Simulation summary

When NaLi<sub>2</sub>F<sub>3</sub> (I4/mmm, No. 139) (uniaxially strained by -2% along [001]) is calculated with GGA-PBE, the volume is 10 Å³ per atom.
We ran GFN1-xTB (tight binding) on tetragonal silver monoiodide (remark: doubtful: it relaxed to a cell whose proportions differ from the given one's by over 8%) and found that its volume is 31 Å³ per atom. Measurements on AgI (P6mm) find a volume of 34.45 Å³/atom (diffraction).
We ran GGA-PBEsol on Mg8S5Se3 (P3m1) and found that its volume is 24 Å³ per atom.
We ran MACE-MPA-0 (machine-learned potential) on IrCo<sub>4</sub>Si<sub>10</sub> (I4/mmm, No. 139) and found that its volume is 13 Å³ per atom.